Nb5CN4 (P-6m2), at 12 gigapascals | MS2 | calculated band gap: 0.0 eV
PtAs2 (P-3m1), started as P31m | HSE06 | calculated band gap: 0.0 eV [lab value: PtAs2 (Pa-3): band gap 0.5 eV (polycrystal, thermal gap, approximate, sintered sample, resistivity vs temperature)]
KTaO3 (Pm-3m) | GW (G₀W₀@PBE) | calculated band gap: 3.4 eV [lab value: band gap 3.6 eV (perovskite)]
GaZnInO4 (R3m), at 7.5 gigapascals | LDA | calculated band gap: 1.3 eV [lab value: GaZnInO4 (R-3m) at ambient pressure: band gap 3.27 eV (powder, optical gap)]
monoclinic Na3YCl6 | PBE0@PBE | calculated band gap: 7.6 eV
MoFeNi (P3m1) | LDA | calculated band gap: 0.0 eV
hexagonal CdSe, +2% axial strain in the [0001] direction | HSE06@PBE | calculated band gap: 1.4 eV [lab value: unstrained CdSe (P63mc): band gap 1.74 eV (300 K)]
Si6Ge5Sn (P3m1), +2% axial strain in the [0001] direction | PBEsol | calculated band gap: 0.0 eV
ZrO2 (I4/m) | PBE0@PBE | calculated band gap: 6.6 eV [lab value: ZrO2 (phase not stated): band gap 5.8 eV (gate oxide)]
YTiO3 (P6_3/mmc) | vdW-DF2 | calculated band gap: 0.0 eV [lab value: YTiO3 (Pnma): band gap 1.0 eV (Mott gap, approximate)]
3C-SiC (F-43m), +2% biaxial strain in the (001) plane, other dimensions held | GFN1-xTB (tight binding) | calculated band gap: 1.9 eV [lab value: unstrained SiC (3C, F-43m): band gap 2.2 eV (298 K)]
rhombohedral perovskite BiAlO3, uniaxial strain ∥ [0001]: +2.4%, transverse dimensions constant | HSEsol | calculated band gap: 4.2 eV
NaBaTiBiO6 (F-43m), at 3 gigapascals | PBE | calculated band gap: 0.8 eV
MgZnAsF (P3m1) | HSE06@PBE | calculated band gap: 1.4 eV
In2GaAlAs4 (Pmm2), -0.8% biaxial strain in the (100) plane | PBEsol | calculated band gap: 0.3 eV
K2TaNbO6 (R3m) | HSE06@PBE | calculated band gap: 3.9 eV [lab value: KTa0.5Nb0.5O3 (alloy): band gap 3.6 eV]
Pd3As (I-4), +1% biaxial strain in the (001) plane | PBEsol | calculated band gap: 0.0 eV
Cu3HgC (Pm-3m) | PBEsol | calculated band gap: 0.0 eV
TaTi2Al6 (C222), at 20 gigapascals | LAK | calculated band gap: 0.0 eV
SnGe2Si3N8 (Pm), +1% axial strain in the [001] direction | HSE06@PBE | calculated band gap: 3.7 eV
La2FeCoO6 (C2/c) | PBEsol | calculated band gap: 0.0 eV
WMoSeTe3 (P3m1), -2.4% biaxial strain in the (0001) plane | HSE06 | calculated band gap: 1.0 eV
Sc2AlY3N6 (P2/m) | r²SCAN | calculated band gap: 0.6 eV
In8TeSSe6 (Cm), biaxially strained by -0.8% in the (100) plane | r²SCAN | calculated band gap: 1.0 eV